First-principles data

ordered W₀.₅Mo₀.₅O₂ (P6̄m2), external pressure of 4 GPa
functional: GLLB-SC
calculated Eg^dir: 1.528 eV

Hf₂LaNaO₆ (Fm3̄m)
functional: rSCAN
calculated Eg^dir: 3.326 eV

Ag2HfMoF12 (Cmmm), at 3 GPa
functional: r2SCAN meta-GGA
remark: doubtful: the gap is so narrow that the bands may be crossed or inverted
calculated Eg^dir: 0.024 eV

NaMgAs (P4/nmm)
functional: LAK
calculated Eg^dir: 1.948 eV

ordered Ga₀.₅Al₀.₅P₀.₅As₀.₅ (Pmm2), under biaxial strain of -0.5% in the (001) plane
functional: PBEsol+D3(BJ)
calculated Eg^dir: 1.358 eV

O₄Sn₃Zn (P4mm)
functional: HSE06 hybrid DFT
calculated Eg^dir: 1.853 eV

Ge4SSe3 (Pm)
functional: HSE06@PBE
calculated Eg^dir: 1.586 eV

Al₂LuO₆Sc (P2₁/c)
functional: PBEsol0
calculated Eg^dir: 5.303 eV

GaInO₃ (R32)
functional: GW (G₀W₀@PBE)
calculated Eg^dir: 3.281 eV
measured: GaInO3 (β-Ga2O3 type, C2/m): band gap 3.3 eV (approximate)

wurtzite gallium arsenide (P6₃mc)
functional: HSE06@PBE
calculated Eg^dir: 1.119 eV
measured: GaAs (zincblende, F-43m): band gap 1.4 eV

tin dioxide (P3₁21)
functional: r²SCANh
calculated Eg^dir: 3.118 eV
measured: SnO2 (rutile, P42/mnm): band gap 3.8 eV (powder, UV-vis-NIR diffuse reflectance)

Br₆Cs₅Rb (P2/m), ε_[100] = -1.6%, uniaxial
functional: DFT (PBE)
calculated Eg^dir: 4.223 eV

boron nitride (P6̄m2)
functional: GW (G₀W₀@LDA)
calculated Eg^dir: 5.970 eV
measured: BN (hexagonal (layered), P63/mmc): smallest direct gap 6.42 eV (film, 300 K, photocurrent excitation spectroscopy)

MoSeS (P-3m1)
functional: DFT-LDA
calculated Eg^dir: 0.756 eV

ZnHgSeTe (P3m1), on the lattice of CdHgSeTe
functional: HSE06 hybrid DFT
calculated Eg^dir: 0.388 eV

MgAl2H8, sheet
functional: HSE06 hybrid DFT
calculated Eg^dir: 6.155 eV

ordered W₀.₅Mo₀.₅O₃, two-dimensional (2D) nanosheet, isotropic in-plane strain of -0.8%
functional: HSE06@PBE
calculated Eg^dir: 3.692 eV

hafnium oxide (I4/m)
functional: WC
calculated Eg^dir: 4.553 eV
measured: HfO2 (monoclinic, P21/c): smallest direct gap 5.61 eV (powder, 300 K, diffuse reflectance)

As₂Ga₃N, two-dimensional (2D) nanosheet, in the Ga₃P₂N lattice
functional: DFT-LDA
calculated Eg^dir: 0.837 eV

Cd3Zn3Se2Te4 (P3m1), +3% uniaxial strain along [1-100], other dimensions held
functional: HSE06@PBE
calculated Eg^dir: 0.761 eV

ordered BaZr₀.₅Ti₀.₅O₃ (P4mm), under biaxial strain of -3% in the (110) plane
functional: DFT (PBEsol)
calculated Eg^dir: 2.571 eV

Mg₃SeTe₂ (P3m1), under biaxial strain of +1% in the (0001) plane
functional: GW (G₀W₀@PBE)
calculated Eg^dir: 3.106 eV

MgPbO2 (P4mm)
functional: HSE06@PBE
calculated Eg^dir: 3.229 eV

rubidium hexafluorobromate (R3̄)
functional: PBE0@PBE
calculated Eg^dir: 6.116 eV

indium arsenate (P3₁21), +2.4% biaxial strain in (0001), no Poisson relaxation
functional: HSE06@PBE
calculated Eg^dir: 4.303 eV

ordered Ga₁.₅Al₀.₅NP (Cmm2)
functional: LAK
calculated Eg^dir: 0.366 eV

ordered WSe₀.₇₅Te₁.₂₅ (P3m1), under biaxial strain of -0.8% in the (0001) plane
functional: HSE06@PBE
calculated Eg^dir: 1.549 eV

GeSi3O8 (C2)
functional: DFT (PBEsol)
calculated Eg^dir: 4.437 eV

rhombohedral germanium telluride
functional: HSE06 hybrid DFT
calculated Eg^dir: 0.720 eV

BaO₂STi (Pm), ε_[010] = -0.8%, uniaxial
functional: DFT (PBE)
calculated Eg^dir: 1.800 eV

Ru2GeSi (P21)
functional: WC
calculated Eg^dir: 0.288 eV
measured: RuSi0.5Ge0.5 (alloy, P213): band gap 0.2 eV (electrical transport)

cubic sodium tantalate (Pm3̄m), ε_[001] = +3%, uniaxial
functional: HSE06 hybrid DFT
calculated Eg^dir: 4.298 eV
measured: unstrained NaTaO3 (perovskite, Pnma): band gap 4.0 eV (approximate)